Computed values

YZnAsO (R-3m, no. 166), (11-20) facet, 7.8 Å thick by SOGGA → ionization energy 4.11 eV
Ti3Co2Li3 (P-62m, no. 189) by DFT (PBEsol) → volume 14.2 Å³/atom
BaBi2O6 (Fddd), W substituting for Bi, 1 in 8 by DFT (r2SCAN) → substitution energy -5.51 eV
CoTeO3 (Pnma, no. 62), (001) facet, 10.5 Å thick by HISS (remark: not the ground state) → ionization energy 7.07 eV
pyrochlore Gd2Sn2O7 by BEEF-vdW → largest spin moment on one atom 6.756 μB; vs expt.: ordered moment = 6 μB (pyrochlore, for Gd, 0.1 K, powder neutron diffraction)
MgPtIn (F-43m, no. 216), (110) facet, 6.7 Å thick by r2SCAN+SOC (remark: doubtful: it includes the strain energy of another functional's geometry) → surface energy 1.02 J/m2
Ca3InO (P63/mmc) by DFT-LDA (remark: doubtful: it includes the strain energy of another functional's geometry) → energy of formation -1.67 eV/atom
Nb2Sn2S7Se (P3m1), neutral S-on-Sn antisite (site 2 of 2), 36-atom cell by DFT-LDA → density of states within about 0.4 eV of the Fermi level 0.344 states/eV per atom
Sc6Cu5Zn (Cmmm, no. 65), (010) facet, 13.7 Å thick by PET-MAD-S 1.6 (machine-learned potential) → surface energy 1.43 J/m2
AgCu2Al (P4mm, no. 99), neutral Al monovacancy, 32-atom supercell by DFT (r2SCAN) → mean outward shift of the defect site's first shell of neighbours -0.065 Å, largest shift of a host atom 0.129 Å
Ti2RuFe2IrZnGa (I212121, no. 24) by DFT (PBEsol) → net moment 0.20 μB/atom
Ti4Co7Si6 (Im-3m, no. 229) by DFT (PBEsol) → density of states within about 0.4 eV of the Fermi level 0.734 states/eV per atom
O1-NiO2 (P-3m1), B substituting for O, 1 in 18 by r2SCAN+D3(BJ) → theoretical widest gap near the Fermi level 0.463 eV, theoretical gap between filled and empty levels 0.000 eV
Sc4CNO2 (I4/mmm, no. 139), Y-on-Sc substitution (next to 1 C, 1 N and 4 O), 1-in-16 replacement by DFT-LDA → density of states within about 0.4 eV of the Fermi level 0.204 states/eV per atom
Y3CBi (P4/mbm, no. 127) by hybrid DFT (HSE06) → theoretical band gap 0.00 eV
ordered Si0.5Ge0.5O2 (Cmmm, no. 65) by WC → theoretical widest gap near the Fermi level 2.693 eV, theoretical gap between filled and empty levels 2.693 eV